r²SCAN predicts that O13 Sr5 V3 in P6_3/m, hexagonal has a largest site-resolved magnetic moment of 0.89 μ_B, a magnetic polarization J of 0.00 T and an energy of the lowest non-ferromagnetic order relative to the ferromagnetic state of -5 meV per magnetic atom.

r²SCAN gives CuAs2O6 in C2/m a largest site-resolved magnetic moment of 0.73 μ_B, a magnetic polarization J of 0.00 T and an energy of the lowest non-ferromagnetic order relative to the ferromagnetic state of -13 meV per magnetic atom.

HSE predicts that vanadium(II) phosphate in P2_1/c, monoclinic has a largest site-resolved magnetic moment of 2.31 μ_B, a magnetic polarization J of 0.00 T and an energy of the lowest non-ferromagnetic order relative to the ferromagnetic state of -39 meV per magnetic atom.

r2SCANh gives TlBa24N8F23 in Cm (remark: the magnetic order is undecided) a largest site-resolved magnetic moment of 0.47 μ_B and a magnetic polarization J of 0.02 T.

r2SCAN+U gives Au1 Cu15 Gd7 O32 Ta1 in P1, triclinic (remark: the magnetic order is undecided) a largest site-resolved magnetic moment of 6.89 μ_B, a magnetic polarization J of 0.84 T and an energy of the lowest non-ferromagnetic order relative to the ferromagnetic state of 0.0 meV per magnetic atom.

As measured, NiMoO4 (C2/m) has an ordered moment of 1.45 μB (for Ni, 1.5 K, neutron powder diffraction). r2SCAN+U+rVV10 gives nickel molybdate in R-3, rhombohedral a largest site-resolved magnetic moment of 1.68 μ_B, a magnetic polarization J of 0.00 T and an energy of the lowest non-ferromagnetic order relative to the ferromagnetic state of -26.3 meV per magnetic atom.

r2SCAN+rVV10 predicts that Mn1 Pd15 Se32 in P1, triclinic (remark: the magnetic order is undecided) has a largest site-resolved magnetic moment of 4.23 μ_B, a magnetic polarization J of 0.00 T, a magnitude of the spin polarisation of the Fermi-level density of states of 0.00 % and an energy of the lowest non-ferromagnetic order relative to the ferromagnetic state of -2 meV per magnetic atom.

r²SCAN gives O12 Re2 Sc5 in C2/m, monoclinic a largest site-resolved magnetic moment of 0.22 μ_B, a magnetic polarization J of 0.00 T and an energy of the lowest non-ferromagnetic order relative to the ferromagnetic state of -3 meV per magnetic atom.

HSE predicts that Ba2 Cu1 O6 Te1 in I4/mmm, tetragonal has a largest site-resolved magnetic moment of 0.77 μ_B, a magnetic polarization J of 0.00 T and an energy of the lowest non-ferromagnetic order relative to the ferromagnetic state of -19 meV per magnetic atom.

r²SCAN predicts that Ca3Ga in Pm-3m has a largest site-resolved magnetic moment of 0.27 μ_B, a magnetic polarization J of 0.08 T, a magnitude of the spin polarisation of the Fermi-level density of states of 47 % and an energy of the lowest non-ferromagnetic order relative to the ferromagnetic state of 20 meV per magnetic atom.

r2SCAN+rVV10 gives K1 Mn1 O12 Te1 Tl3 V2 in P1, triclinic a largest site-resolved magnetic moment of 2.52 μ_B, a magnetic polarization J of 0.00 T and an energy of the lowest non-ferromagnetic order relative to the ferromagnetic state of -2 meV per magnetic atom.

r²SCAN predicts that SrNb2O4 in Pnma (remark: the magnetic order is undecided) has a largest site-resolved magnetic moment of 0.20 μ_B, a magnetic polarization J of 0.00 T, a magnitude of the spin polarisation of the Fermi-level density of states of 0.00 % and an energy of the lowest non-ferromagnetic order relative to the ferromagnetic state of -1 meV per magnetic atom.

r²SCAN gives Mn1 Sn1 in P6/mmm, hexagonal a largest site-resolved magnetic moment of 3.54 μ_B, a magnetic polarization J of 0.00 T, a magnitude of the spin polarisation of the Fermi-level density of states of 0.00 % and an energy of the lowest non-ferromagnetic order relative to the ferromagnetic state of -45 meV per magnetic atom.

r²SCAN gives Ba7 Bi1 Zn2 in P1, triclinic a largest site-resolved magnetic moment of 0.36 μ_B, a magnetic polarization J of 0.00 T, a magnitude of the spin polarisation of the Fermi-level density of states of 18 % and an energy of the lowest non-ferromagnetic order relative to the ferromagnetic state of -82 meV per magnetic atom.

r²SCAN predicts that Ti2RuO6 in Cmmm has a largest site-resolved magnetic moment of 1.03 μ_B, a magnetic polarization J of 0.00 T and a magnitude of the spin polarisation of the Fermi-level density of states of 46 %.

In the lab, CuO (C2/c) shows an ordered moment of 0.64 μB (for Cu). r2SCAN+U+rVV10 predicts that CuO in P-1 has a largest site-resolved magnetic moment of 0.68 μ_B, a magnetic polarization J of 0.00 T and an energy of the lowest non-ferromagnetic order relative to the ferromagnetic state of -61 meV per magnetic atom.